Task: estimate the HSE06 hybrid DFT result for HgTlInSnBr4 in Cm.
Answer: atomic volume 35.3 Å^3/atom

Task: estimate the vdW-DF-cx result for SrRhSi6 in P4/mmm.
Answer: calculated band gap 0.00 eV

Task: estimate the HSE06 hybrid DFT result for Sn2Ge2STe2Se in Pm.
Answer: calculated direct band gap 1.011 eV

Task: estimate the DFT (PBEsol) result for NaAsS2 in C2/c.
Answer: incompressibility 26 GPa

Task: estimate the optPBE-vdW result for CuAgS2C2O6F6 in R3.
Answer: atomic volume 13.6 Å^3/atom

Task: estimate the PET-OMat-S (machine-learned potential) result for Li3GdAs2 in P-3m1 (remark: without LO-TO splitting).
Answer: highest phonon wavenumber at q = 0 (without LO–TO splitting) 432 cm⁻¹

Q: What does PET-OMAD-S (machine-learned potential) give for Be2AsP7 in P1?
A: The Voigt–Reuss–Hill shear modulus is 39.05 GPa, the Hill Young's modulus E_H is 94.42 GPa, the Hill-averaged Poisson ratio is 0.209, the longitudinal wave velocity of the polycrystalline aggregate is 5.914 km/s, the isotropic aggregate V_S is 3.588 km/s and the Debye temperature from elastic constants is 459.5 K.

Q: What does HSE06 hybrid DFT give for Mg2Ga2O5 in R3m?
A: The calculated band gap is 4.14 eV.

Q: What does rVV10 give for YPSe4 in P-1 (remark: doubtful)?
A: The m_h* (harmonic average over directions) is 1.133 m_0.

Q: What does HSE06 hybrid DFT give for W4TiC5 in Amm2?
A: The atomic volume is 10.3 Å^3/atom.

Task: estimate the HSE06+D3 result for 3R-WS2 in R3m (-2.4% uniaxial deformation along [1-100]).
Answer: calculated band gap 1.76 eV
When unstrained WS2 (3R, R3m) is measured, the optical gap is 2.07 eV.

Q: What does HSE06+D3(BJ) give for GeBiTe2Se in C2 (+1% biaxial (001) strain at constant perpendicular cell length) (remark: without LO-TO splitting)?
A: The highest phonon wavenumber at q = 0 (without LO–TO splitting) is 311 cm⁻¹.

Task: estimate the r2SCAN meta-GGA result for CsCl-type RhIn (ε_biax = -1% in the (001) plane).
Answer: electronic DOS in a window of about ±0.2 eV centered on the Fermi energy 0.429 states/eV per atom, mean Fermi speed 5.216 10⁵ m/s, elastic strain energy -1.447 meV atom⁻¹ and average in-plane stress (tensile positive) 0.681 GPa

Q: What does GAM give for CrAl4 in Im-3m?
A: The atomic volume is 17.7 Å^3/atom.

Q: What does MS-B86bl give for wurtzite GaP?
A: The atomic volume is 20.7 Å^3/atom.
In the lab, GaP (F-43m) shows a volume of 20.24 Å³/atom (diffraction).

Q: What does r2SCAN meta-GGA give for Zr4InGeN2 in P-6m2?
A: The unit-cell edge length a is 3.298 Å, the c-axis lattice parameter is 14.16 Å, the mass per unit volume is 7.225 g cm⁻³ and the ⟨d_NN⟩ is 2.451 Å.

Q: What does WC give for cubic K2LiAlF6?
A: The calculated band gap is 7.84 eV.

Q: What does HSE06 hybrid DFT give for Hf3ZrO in Pm-3m?
A: The electronic DOS in a window of about ±0.2 eV centered on the Fermi energy is 0.479 states/eV per atom.

Q: What does r2SCAN+D4 give for SbP in P-3m1?
A: The atomic volume is 28.0 Å^3/atom.

Q: What does r2SCAN meta-GGA give for Mo4ZnC2P in P-6m2 (on the lattice of Nb4ZnC2P)?
A: The ⟨d_NN⟩ is 2.298 Å and the mean distance d_avg of the 3 nearest atoms from the Mo site is 2.174 Å.

Task: estimate the HSE06 hybrid DFT result for antiperovskite La3AlC.
Answer: electronic DOS in a window of about ±0.2 eV centered on the Fermi energy 0.431 states/eV per atom

Task: estimate the DFT (PBEsol) result for LuCoBN in P4/nmm (with the lattice vectors of YCoBN).
Answer: phonon resistivity ρ_ph perpendicular to c at T = 300 K 14.00 μΩ·cm, phonon-limited resistivity along the c axis at 300 K 15.19 μΩ·cm, dimensionless electron–phonon coupling λ_el-ph 0.117 and electronic mean free path at T = 300 K 20.56 nm

Q: What does HSE12s give for VAl2 in Cmmm?
A: The incompressibility is 135 GPa.

Task: estimate the WC result for Mg2CdTeSe2 in P21.
Answer: average electron effective mass 0.15 m_0

Task: estimate the rMS-RPBEl result for Cu5As in Cmmm.
Answer: electronic DOS in a window of about ±0.2 eV centered on the Fermi energy 0.312 states/eV per atom

Task: estimate the GLLB-SC result for KBiO2 in C2/c (+3% biaxial strain in the (010) plane, other dimensions held).
Answer: calculated direct band gap 3.650 eV

Task: estimate the r2SCAN meta-GGA result for Cd5MgSSe5 in R3.
Answer: formation enthalpy -0.89 eV per atom

Q: What does HSE06 hybrid DFT give for Nd3SiN in Pm-3m (remark: doubtful: the cell isn't fully relaxed)?
A: The calculated band gap is 0.00 eV.

Q: What does DFT (PBEsol) give for Hf3In in Pm-3n (6 GPa)?
A: The electronic DOS in a window of about ±0.2 eV centered on the Fermi energy is 0.820 states/eV per atom.

Task: estimate the HSE06 hybrid DFT result for TiCo2Si in Fm-3m.
Answer: atomic volume 11.8 Å^3/atom

Task: estimate the HSE12s result for AuAg in P-6m2.
Answer: electronic DOS in a window of about ±0.2 eV centered on the Fermi energy 0.203 states/eV per atom and mean Fermi speed 14.40 10⁵ m/s

Q: What does r2SCAN+D3(BJ)-ATM give for GaNbO4 in C2/m (remark: doubtful: it includes the strain energy of another functional's geometry)?
A: The formation enthalpy is -2.58 eV per atom.